First-principles data

Compound	Space group	Method	Bulk modulus [GPa]	experiment
In2Zn3O6	R3m, #160	r2SCAN	151	-
BeLi2SiS4	I-4, #82	r2SCAN	54	-
GaIrSc2	Fm-3m, #225	r2SCAN	129	-
In4As3P	Pmm2	r2SCAN+rVV10	63	-
TbScTe	P4/nmm	r2SCAN+rVV10	75	-
GaCr2C	P63/mmc, #194	r2SCAN	143	bulk modulus = 188 GPa (powder, synchrotron XRD in a diamond anvil cell to 50 GPa)
FeSrSbO5	P-1, #2	r2SCAN+U	103	-
A15 V3As	Pm-3n, #223	r2SCAN	208	-
Bi3Ba5O	Pnma, #62	r2SCAN+rVV10	28	-
Nb6Li3O11	P-3m1, #164	r2SCAN	124	-
Al2ZnV	P4/mmm, #123	r2SCAN	109	-
LiScGe2O6	P21/c	r2SCAN	88	bulk modulus = 85.6 GPa (single crystal, single-crystal X-ray diffraction in a diamond-anvil cell)